DFT results

Al₆C₃N₂ [R3̄m], uniaxial strain ε = +0.5% along [11̄00] by GAM => volume 11.2 Å^3/atom [experiment: unstrained Al6C3N2 (R-3m): volume = 11.08 Å³/atom (diffraction)]
Mg₃Ni₂PdGa₃ [P6̄] by optPBE-vdW (remark: doubtful: it relaxed to a cell whose proportions differ from the given one's by over 8%) => volume 15.8 Å^3/atom
TlCu₂InCl₆ [R3̄], uniaxial strain ε = -2.25% along [112̄0] by HSE06 => volume 28.5 Å^3/atom
TaRu [P4/nmm] by PET-OMat-S (machine-learned potential) => volume 16.2 Å^3/atom [experiment: TaRu (P4/mmm): volume = 15.37 Å³/atom (diffraction)]
Pb₄Hf₃O₁₀ [I4/mmm] by PBEsol => volume 14.4 Å^3/atom
CuTa2O6 [P-421m] by r²SCAN => volume 11.5 Å^3/atom
Rb₂ZnPo₂ [Ibam] by PBEsol => volume 40.4 Å^3/atom
TiPd [P4/nmm] by PET-OMat-S (machine-learned potential) => volume 16.0 Å^3/atom [experiment: TiPd (Pm-3m): volume = 16.08 Å³/atom (diffraction)]